Compound, Symmetry, Method, Remark, Average volume per atom [A^3/atom], experiment
ScVGe₄, F222, MACE-MPA-0 (machine-learned potential), -, 16.2, -
KSbSe2, P2/c, GGA-PBE, -, 34.6, KSbSe2 (P-1): volume 30.48 Å³/atom (diffraction)
Pd, Fm3̄m, GGA-PBEsol, -, 14.6, volume 14.75 Å³/atom (diffraction)
HfZrO4, Pban, GGA-PBEsol, -, 10.9, -
KAlF₄, P4/mbm, PET-MAD-S 1.6 (machine-learned potential), -, 13.0, volume 13.05 Å³/atom (diffraction)
CsSnICl₂, P4/mmm, PET-OMAD-S (machine-learned potential), -, 37.4, -
La₂Y₂N₃F₃, Pm, GGA-PBE, -, 17.3, -
NaLi₃H₄, Pm3̄m, PBEsol+D3(BJ), -, 8.9, -
Li6Ta2NbO6, P-31m, GGA-PBEsol, -, 8.9, -
TiNbO₄, Cmmm, MACE-MPA-0 (machine-learned potential), -, 11.5, -
Al₅PAs₄, I4̄m2, PET-MAD-S 1.6 (machine-learned potential), -, 22.4, -
CoNi₂Si₆, I4/mmm, GGA-PBEsol, -, 12.7, -
Mg₂CdO₃, P2₁/m, SevenNet-l3i5+D3(BJ) (machine-learned potential), -, 10.7, -
InGaAsSb, R3m, PET-OMAD-S (machine-learned potential), -, 28.6, -
alpha-SnO, P4/nmm, r2SCAN+rVV10, -, 17.1, "volume 18.13 Å³/atom (296 K, diffraction)"
Nb2AsP, Imm2, PET-MAD-S 1.6 (machine-learned potential), -, 16.8, -
rhombohedral GeSe, -, rev-vdW-DF2, -, 23.1, GeSe (Pnma): volume 22.57 Å³/atom (diffraction)
AgFeAs, P4/nmm, MACE-MPA-0 (machine-learned potential), -, 15.4, -
Sr₂HfNbO₆, P2₁/c, GGA-PBEsol, -, 13.2, -
α-CuInSe₂, -, PET-MAD-S 1.6 (machine-learned potential), -, 24.6, volume 24.26 Å³/atom (diffraction)
Co₃Ag, Pm3̄m, EAM (force field), -, 12.9, -
Cd4ZnSe3S2, Cm, PET-OMAD-S (machine-learned potential), -, 25.4, -
zincblende AlAs, F4̄3m, MACE-MPA-0 (machine-learned potential), -, 23.4, volume 22.67 Å³/atom (diffraction)
Cd₃HgSeTe₃, R3m, PET-MAD-S 1.6 (machine-learned potential), -, 33.7, -
beta-InSe, P6₃/mmc, r2SCAN+D3(BJ), -, 29.7, -
rocksalt NbC, Fm3̄m, rVV10, -, 11.7, volume 11.16 Å³/atom (diffraction)
Sn₂Ge₂CSi₇, Cm, SevenNet-l3i5 (machine-learned potential), -, 21.0, -
AlBNAs, P6̄m2, PBE+D3(BJ), -, 15.0, -
Pb₃Sn₃S₃Te₂Se, Cm, r2SCAN+rVV10, -, 28.3, -
WMoSe₃Te, P2/m, PBE+D3(BJ), -, 20.9, -
LiAg₃Pd₂H₄, Amm2, GGA-PBE, doubtful: it relaxed to a cell whose proportions differ from the given one's by over 8%, 11.4, -
ZrTiCl₈, P2, PBE+D3(BJ), -, 26.2, -